DFT results

With PET-OMat-S (machine-learned potential), we obtain for tetragonal Mg3TaPd4 (space group P4/mmm) a volume of 16 Å³ per atom. With HSE06, we obtain for rhombohedral Mg2Hg5S7 (space group R3m) a volume of 25 Å³ per atom. With r²SCAN, we obtain for orthorhombic Li2PdF3Cl (space group Amm2) a volume of 14 Å³ per atom. Calculations on trigonal GaAlNAs (space group P3m1) with r2SCAN+D3(BJ)-ATM yield a volume of 16 Å³ per atom. Calculations on cubic Rb2AsAgCl6 (space group Fm-3m) with CHGNet 0.3.0 (machine-learned potential) yield a volume of 29 Å³ per atom. Calculations on tetragonal Co4Ga3Ge (space group P4/mmm) with PET-OMat-S (machine-learned potential) yield a volume of 12 Å³ per atom. With r2SCAN+SOC, we obtain for Rb4HgP2 (space group R-3m) a volume of 40 Å³ per atom. With LDA, we obtain for vacancy-ordered double perovskite Cs2TeBr6 (space group Fm-3m) a volume of 33 Å³ per atom. Experiment gives it a volume of 35.85 Å³/atom (diffraction). With HSE12s, we obtain for Sc2HfS4 (space group Cmmm) a volume of 19 Å³ per atom. With HSE06, we obtain for tetragonal Mg4LaCd (space group P4/mmm) a volume of 25 Å³ per atom. Calculations on cubic NaAg3SiSe4 (space group P-43m) with PBEsol yield a volume of 29 Å³ per atom. With HSE06, we obtain for HfSnSi2CGe3 (space group Cm) a volume of 20 Å³ per atom.